Computed values

At the r2SCAN level, cubic PbTiS3 (Pm-3m) shows a N(E) within ~0.4 eV of EF of 0.249 states/eV per atom. According to PBEsol, tetragonal Ag3In (I4/mmm) has a volume per atom of 17.7 Å³/atom. Experimentally, Ag3In (Pm-3m) has a volume of 17.79 Å³/atom (diffraction). At the MS-B86bl level, hexagonal TiNb (P-6m2) (1 + 1 superlattice) shows a volume per atom of 17.8 Å³/atom. At the PBEsol+D3(BJ) level, magnesia (MgO) shows a Hill shear modulus of 136.3 GPa, an isotropic Young's modulus in the Voigt–Reuss–Hill (VRH) scheme of 322.1 GPa, a c11 of 329.0 GPa, a c12 of 88.27 GPa, a c44 of 148.1 GPa and a ν (Hill average) of 0.181. As measured, it has a shear modulus of 129.4 GPa (periclase, 298 K, Voigt-Reuss-Hill average), a Young's modulus of 332 GPa (polycrystal), a C11 of 297.08 GPa (single crystal, 298 K), a C12 of 95.36 GPa (single crystal, 298 K), a C44 of 156.13 GPa (single crystal, 298 K) and a Poisson's ratio of 0.18 (295 K, Voigt-Reuss-Hill average of measured elastic constants). At the PBEsol level, tetragonal TlRbLi2TeSe (P4mm) (1 + 1 superlattice) shows a heat of formation of -0.91 eV per atom. According to LDA, rhombohedral ordered Al0.5Ga0.5N (R3m) (1 + 1 superlattice) has a volume per atom of 10.7 Å³/atom. According to PBEsol, TaNbB4 (P6/mmm) (1 + 1 superlattice) has a heat of formation of -0.76 eV per atom. At the HSE06+BSE level, wolframite-type gallium niobate shows a binding energy E_bind of the lowest momentum-direct exciton of 0.501 eV and a refractive index at 589 nm including excitonic effects of 2.352. According to optPBE-vdW, monoclinic AgAuZnGeTe4 (P2) (2 + 2 superlattice) has a computed energy gap of 0.00 eV. At the r2SCAN level, orthorhombic LaPdGe2 (Cmcm) shows a volume per atom of 21.1 Å³/atom. At the r2SCAN level, Zn2VSe2S2 (C2) (1 + 1 superlattice) shows a mean Se–neighbor distance (3 nearest neighbors) of 2.416 Å and a mean S–neighbor distance (3 nearest neighbors) of 2.303 Å. At the PBEsol level, trigonal Sr6Sn2O (P-3m1) shows a mass density of 4.655 g/cm³, an avg. NN distance rNN of 2.787 Å, a lattice parameter a of 7.300 Å, a unit-cell parameter c of 6.022 Å and a mean Sr NN distance of 2.548 Å. According to HSE06, orthorhombic HfPdSi (Pnma) has a heat of formation of -1.09 eV per atom. According to HSE06, orthorhombic Cs2BaSrSb2 (Pccm) (1 + 1 superlattice) has an effective mass of electrons of 0.25 m_0. According to LDA, a free-standing 2D crystal of ordered GeSe0.5Te0.5 (two layers, parallel, Se over a deeper Ge) (remark: doubtful) has a work function φ of 3.90 eV. At the r2SCAN level, monoclinic VWIr4 (P2/m) (1 + 1 superlattice) shows a N(E) within ~0.4 eV of EF of 0.876 states/eV per atom. At the HLE17 level, rhombohedral ordered ZnSe0.25Te0.75 (R3m) shows an effective mass of electrons of 0.17 m_0. According to r²SCAN+D3(BJ), SnSeS (P3m1) (2 + 2 superlattice) has a volume per atom of 24.6 Å³/atom. At the r2SCAN level, orthorhombic Cs2LaScCd2S6 (Amm2) (2 + 2 superlattice) (remark: doubtful: two programs disagree under PBEsol) shows a hole effective mass (harmonic mean over directions) of 1.637 m_0. At the SG4 level, rhombohedral ordered Ta0.5Nb0.5S2 (R3m) (1 + 1 superlattice) shows a computed energy gap of 0.00 eV. According to HSE06, tetragonal IrAl5 (P4/mmm) has a computed energy gap of 0.00 eV. At the PBEsol level, tetragonal SrNiRuSi2 (I-4m2) shows a N(E) within ~0.4 eV of EF of 0.446 states/eV per atom. At the r2SCAN level, Hf2Zr4Pt3Rh3 (Pmmm) (1 + 1 superlattice) shows a computed energy gap of 0.00 eV. According to r²SCAN+D3(BJ), tetragonal CuIn2AsS2 (I-4m2) has a volume per atom of 23.2 Å³/atom.